Computed values

At the HSE level, Ga2BPAs2 in Imm2 shows a lattice parameter a of 3.688 angstrom, a unit-cell edge length b of 11.24 angstrom, a c-axis lattice parameter of 5.364 angstrom, a crystallographic density D_x of 4.945 g cm⁻³, an average nearest-neighbor distance of 2.181 angstrom and a shortest B–neighbor distance in the first coordination shell of 2.081 angstrom.

According to HSE, wurtzite-derived Zn2PN3 (+2% biaxial strain in the (001) plane) has a lattice parameter a of 9.548 angstrom, a unit-cell edge length b of 5.573 angstrom, a c-axis lattice parameter of 4.862 angstrom, a crystallographic density D_x of 5.231 g cm⁻³, an average nearest-neighbor distance of 1.769 angstrom and a shortest N–neighbor distance in the first coordination shell of 1.619 angstrom. Experiment gives Zn2PN3 (Cmc21) a = 9.378, b = 5.477, c = 4.924 Å (powder X-ray diffraction, on the paper's own axes).

At the PET-OMat-S+D3(BJ) (machine-learned potential) level, C16H22O8 in P-1 (at 3 GPa) shows an average volume per atom of 7.9 Å3/atom. Experimentally, C16H22O8 (P-1) at ambient pressure has a volume of 9.77 Å³/atom (293 K, diffraction).

According to HSEsol, YbCuIn2 in Cmcm (remark: doubtful) has a D(E) averaged from about 0.2 eV below to about 0.2 eV above E_F of 0.256 states/eV per atom.